Computed values

GGA-PBE run on B₂NP (space group R3m), -2% (0001) biaxial strain (remark: without LO-TO splitting) finished: highest-frequency Γ mode without LO–TO splitting = 968 cm^-1
SevenNet-0 (machine-learned potential) run on SnGe2SiO8 (space group C2), +1.5% biaxial strain in the (100) plane finished: E_strained − E_unstrained = 0.811 meV per atom, average in-plane stress (tensile positive) = 0.501 GPa
PBE+D3(BJ) run on CdGa2As2 (space group Cmmm), at 2 GPa (remark: doubtful) finished: D(E) averaged from about 0.2 eV below to about 0.2 eV above EF = 0.395 states/eV per atom
GGA-PBEsol run on ordered ZnSe₀.₅Te₀.₅ (space group R3m), uniaxial strain ∥ [0001]: -2% finished: lattice parameter a = 4.166 angstrom, lattice constant c = 19.88 angstrom, mass per unit volume = 5.623 g cm⁻³, average distance from each atom to its closest neighbor = 2.479 angstrom, shortest Se–X distance (X in the first shell) = 2.420 angstrom, longest Se bond length in the first coordination shell = 2.500 angstrom
PET-OMat-S (machine-learned potential) run on ordered GaP₀.₆As₀.₄ (space group Cm) finished: polycrystalline shear modulus in the Voigt-Reuss-Hill approximation = 44.16 GPa, VRH-averaged elastic modulus E = 109.0 GPa, ν_VRH = 0.234, empirically predicted hardness HV = 6.669 GPa, longitudinal sound velocity vl (polycrystalline) = 5.332 km s⁻¹, aggregate shear-wave velocity VS = 3.144 km s⁻¹
PET-OMat-S (machine-learned potential) run on NiPt₈Fe₇ (space group Cmmm), at p = 4 GPa finished: volume = 12.9 Å3/atom
PBE0 run on SnPbSc₂O₆ (space group Pmm2) finished: calculated Eg^dir = 3.079 eV
GGA-PBE run on Bi₂CoHf₆ (space group P-62m) finished: lattice parameter a = 7.864 angstrom, lattice constant c = 3.630 angstrom, mass per unit volume = 13.22 g cm⁻³, average distance from each atom to its closest neighbor = 2.839 angstrom, shortest Hf–X distance (X in the first shell) = 2.589 angstrom, longest Hf bond length in the first coordination shell = 3.630 angstrom [experiment: a = 7.778, c = 3.626 Å (polycrystal, powder XRD)]
GGA-PBEsol run on ordered In₀.₅Ga₀.₅As (space group Cm), uniaxial strain ∥ [010]: -0.8% finished: volume = 25.2 Å3/atom
r²SCAN run on K₃Sb₂Cl₉ (space group P321), +1.5% (0001) biaxial strain finished: electron band mass = 0.97 m_0
PW91 run on NiPtMg₄Li₂ (space group R-3m) (remark: doubtful: it includes the strain energy of another functional's geometry) finished: formation enthalpy = -0.39 eV/atom
r2SCAN+rVV10 run on W finished: second-order elastic constant C44 = 155.8 GPa [experiment: C44 = 151.4 GPa (cubic, single crystal, 293 K)]
Stillinger-Weber (force field) run on ordered ZnS₀.₅Te₀.₅ (space group R3m), +1.6% (0001) biaxial strain, out-of-plane dimension fixed finished: wavenumber of the lowest-lying optical phonon at the Brillouin zone centre (negative if imaginary) = 84.66 cm^-1
PET-OMat-S (machine-learned potential) run on ordered Ag₂Se₀.₅Te₀.₅ (space group Pc), at p = 1.5 GPa finished: volume = 21.7 Å3/atom
WC run on Ni₃Fe₂ (space group P-3m1) finished: D(E) averaged from about 0.2 eV below to about 0.2 eV above EF = 1.166 states/eV per atom, spin polarisation of the electronic states near the Fermi level = -62.59 %, highest spin moment of any atom = 2.519 μ_B
SevenNet-l3i5 (machine-learned potential) run on Sn2GeSi3P8 (space group Pm) (remark: without LO-TO splitting) finished: highest-frequency Γ mode without LO–TO splitting = 509 cm^-1
PET-OMat-S (machine-learned potential) run on ordered Ru₂As₀.₅P₀.₅ (space group P4mm) finished: volume = 14.3 Å3/atom
PBE0 run on ordered ScAl₀.₅Ga₀.₅O₃ (space group R-3), at p = 15 GPa finished: calculated Eg^dir = 7.093 eV
PET-OMAD-S (machine-learned potential) run on Al₂NAs (space group P3m1) finished: volume = 15.9 Å3/atom
r2SCAN+D3(BJ) run on CuO, 2D sheet finished: D(E) averaged from about 0.2 eV below to about 0.2 eV above EF = 0.436 states/eV per atom
GGA-PBE run on ScAlO3 (space group R3m) finished: electron band mass = 1.65 m_0
GGA-PBEsol run on NbP (space group P6₃/mmc), wurtzite-type initial configuration finished: relative energy vs. the Pnma polymorph = 384.2 meV per atom
GGA-PBE run on Sr2TaSnO6 (space group P4/mmm), at 3 GPa finished: lattice parameter a = 4.108 angstrom, lattice constant c = 8.267 angstrom, mass per unit volume = 6.795 g cm⁻³, average distance from each atom to its closest neighbor = 2.190 angstrom, shortest O–X distance (X in the first shell) = 1.958 angstrom, longest O bond length in the first coordination shell = 2.175 angstrom
GGA-PBEsol run on GaPtLi₂ (space group F-43m), -1.5% (110) biaxial strain finished: volume = 13.3 Å3/atom [experiment: unstrained GaPtLi2 (F-43m): volume = 13.97 Å³/atom (diffraction)]